Calculated properties

chromium ditelluride in Pa$\bar{3}$ / rSCAN / computed band gap: 0.00 eV
HfWSiPd in Pmmm, at 10 GPa / AM05 / density of states within about 0.2 eV of the Fermi level: 0.538 states/eV per atom
inverse perovskite Ba$_3$PbO in Pm$\bar{3}$m / PBEsol / volume: 32.4 Å³ per atom; vs observed: volume = 32.54 Å³/atom (diffraction)
GaAlO$_3$ in P2$_1$, +1.5% uniaxial strain along [100], other dimensions held / PBE / electron effective mass: 0.41 electron masses
RuIrCo in P3m1 / revPBE / magnetic moment: 0.00 μB per atom
Cd$_3$AlGaSnO$_8$ in Cm, +1% biaxial strain in the (010) plane / PBE / energy relative to the unstrained cell: 1.657 meV/atom / mean in-plane stress, positive in tension: 2.191 GPa
BaEuSi$_4$ in P$\bar{3}$m1 / PBE / bulk modulus: 56 GPa
1T-HfSe2 in P-3m1, -3% biaxial strain in the (0001) plane / LDA / lowest optical phonon at the zone centre (negative if imaginary): 116.6 cm⁻¹
Al$_4$SbAs$_3$ in P$\bar{4}$3m / TPSS / elastic constant C44: 48.25 GPa / Poisson's ratio (Hill average): 0.258 / Vickers hardness (empirical estimate): 5.651 GPa / longitudinal speed of sound in a polycrystal: 5.491 km/s / transverse speed of sound in a polycrystal: 3.138 km/s / elastic Debye temperature: 355.9 K
CoSe in P63/mmc / LDA (remark: without LO-TO splitting) / highest zone-center phonon: 254 cm⁻¹
AuCu$_3$Sn$_4$ in P2/m, at 1.5 GPa / PBE / lattice constant a: 5.190 Å / lattice constant b: 4.238 Å / lattice constant c: 7.317 Å / density: 8.897 g/cm³ / mean distance to the nearest neighbour: 2.647 Å / shortest distance from Sn to its first shell of neighbours: 2.669 Å
KScHf$_2$O$_6$ in Amm2 / r2SCAN / computed smallest direct gap: 4.131 eV
Zn$_6$S$_5$Se in P3m1, -3% biaxial strain in the (0001) plane, other dimensions held / HSE06@PBE / computed smallest direct gap: 2.868 eV
PtPdSi in F$\bar{4}$3m, +3% uniaxial strain along [001], other dimensions held / PET-MAD-S 1.6 (machine-learned potential) / lowest optical phonon at the zone centre (negative if imaginary): 142.6 cm⁻¹
RbAgFeO2 in Cccm / PBE+U / volume: 17.9 Å³ per atom
Ca$_3$Ag$_3$As$_2$P in P3 / HSEsol (remark: doubtful: it includes the strain energy of another functional's geometry) / energy relative to the P-62m order: -3.245 meV/atom
MnCo2 in P-3m1, at 7.5 GPa / PW91 (remark: without LO-TO splitting) / highest zone-center phonon: 315 cm⁻¹
HfZrSi$_2$O$_8$ in I$\bar{4}$m2, +2% uniaxial strain along [001] / PBE / energy relative to the unstrained cell: 4.469 meV/atom / uniaxial stress, positive in tension: 6.518 GPa
hexagonal lanthanum trichloride, -0.8% biaxial strain in the (0001) plane / PBEsol / lowest optical phonon at the zone centre (negative if imaginary): 83.38 cm⁻¹ / mean electronic relative permittivity: 3.954 / long-wavelength refractive index (mean over directions): 1.989 / birefringence (extraordinary less ordinary index): 0.088; vs observed: unstrained LaCl3 (P63/m): refractive index = 1.9 (at 335 nm, at emission peak wavelength); unstrained LaCl3 (hexagonal, P63/m): electronic permittivity = 3.71 (single crystal, along c, IR reststrahlen reflection fit)
MgMnO$_3$ in I4/mcm / PBEsol / computed band gap: 0.38 eV
GaAlB$_2$N$_4$ in P3m1 / BLYP / computed smallest direct gap: 0.861 eV
half-Heusler HfPtGe / PBEsol / computed smallest direct gap: 1.393 eV
dicobalt germanide in Pnma / PW91 / magnetic moment: 0.30 μB per atom
CoRu$_3$Si$_4$ in Pm, -1.5% uniaxial strain along [100] / PBE / volume: 13.2 Å³ per atom
SnGe$_6$SeTe$_6$ in Cm, +4.5% uniaxial strain along [100], other dimensions held / PBE / hole mass (harmonic mean over directions): 0.226 m_e
SnZrS$_4$, free-standing 2D crystal / PBEsol / ionization energy: 6.57 eV
Cs$_2$LiBiBr$_6$ in P4/mmm / PBE / hole mass (harmonic mean over directions): 1.714 m_e
anti-Ruddlesden-Popper Ba$_4$Sb$_2$O / PBEsol / formation energy: -1.58 eV per atom
Ti$_2$Se$_3$Te in P$\bar{3}$m1, on the lattice of Hf2Se3Te / PBE (remark: doubtful) / density of states within about 0.4 eV of the Fermi level: 0.406 states/eV per atom
Ge4Se3Te in Pm, -3% biaxial strain in the (001) plane / LDA (remark: doubtful: the gap is so narrow that the bands may be crossed or inverted) / computed band gap: 0.04 eV
Pd$_2$GeSi in Pmn2$_1$ / MS2 / computed band gap: 0.00 eV
YScNi$_2$Ga$_{10}$ in Pmmm, +4.5% shear strain between [100] and [001] / MACE-MPA-0 (machine-learned potential) / energy relative to the unstrained cell: 4.356 meV/atom / shear stress: 1.817 GPa